Computed values

1. ordered LiLuPdSn0.5Si0.5 in R3m: r2SCAN meta-GGA Debye characteristic temperature from elastic data 303.0 K
2. RhIrMoTa in Pmmm, keeping the WMoIrRh lattice: DFT (PBEsol) Debye characteristic temperature from elastic data 413.1 K
3. AlGa4InSb6 in Pmm2: PET-MAD-S 1.6 (machine-learned potential) Debye characteristic temperature from elastic data 237.6 K
4. arsenic(III) sulfide in P21/m: DFT (PBEsol) Debye characteristic temperature from elastic data 264.1 K; vs measured: As2S3 (amorphous): Debye temperature 165 K (low-temperature limit)
5. molybdenum phosphide in P63/mmc: r2SCAN meta-GGA Debye characteristic temperature from elastic data 620.9 K; vs measured: MoP (hexagonal WC-type, P-6m2): Debye temperature 573 K (single crystal, calorimetric, specific heat)
6. ordered BeSnP1.5Sb0.5 in C2: DFT (PBEsol) Debye characteristic temperature from elastic data 372.1 K
7. vanadyl phosphate in P4/nmm, initial structure: P4/n: BEEF-vdW Debye characteristic temperature from elastic data 455.0 K
8. KZrS2 in R-3m: DFT (PBEsol) Debye characteristic temperature from elastic data 380.8 K
9. BiLa4As2Te in P2/m: r2SCAN meta-GGA Debye characteristic temperature from elastic data 241.6 K
10. ordered Ba0.5Sr0.5PbS2 in P2/m: r2SCAN meta-GGA Debye characteristic temperature from elastic data 247.8 K
11. SnCdS in P21/m: DFT (PBEsol) Debye characteristic temperature from elastic data 146.5 K
12. Ga2CuPS2 in I-4m2: DFT (PBEsol) Debye characteristic temperature from elastic data 383.5 K
13. Al2ZnW in I-4m2: PET-OMAD-S (machine-learned potential) Debye characteristic temperature from elastic data 444.0 K
14. AuNa2K3O2Te in P-4m2: DFT (PBEsol) Debye characteristic temperature from elastic data 201.4 K
15. FeAuClBr3 in P1: MACE-MPA-0 (machine-learned potential) (remark: doubtful: it relaxed to a cell whose proportions differ from the given one's by over 8%) Debye characteristic temperature from elastic data 66.33 K
16. NbTiHfGe in P4mm: DFT (PBEsol) Debye characteristic temperature from elastic data 306.2 K
17. MnPt7 in R-3m: DFT (PBEsol) Debye characteristic temperature from elastic data 284.1 K
18. Cd2Mg4S3Se3 in P3m1: DFT (PBEsol) Debye characteristic temperature from elastic data 241.9 K
19. AgCuAsO3 in Pc: DFT (PBEsol) Debye characteristic temperature from elastic data 275.8 K
20. AlRh2Pt3 in Cmmm: r2SCAN meta-GGA Debye characteristic temperature from elastic data 337.9 K
21. CaAsP2 in P-1: HSE06 hybrid DFT Debye characteristic temperature from elastic data 360.7 K
22. AlFeRuCr in F-43m: DFT (PBEsol) Debye characteristic temperature from elastic data 551.0 K
23. LaBi2 in Cmce: SevenNet-l3i5 (machine-learned potential) Debye characteristic temperature from elastic data 131.3 K
24. Hf2SnSrO6 in R3: DFT (PBEsol) Debye characteristic temperature from elastic data 299.9 K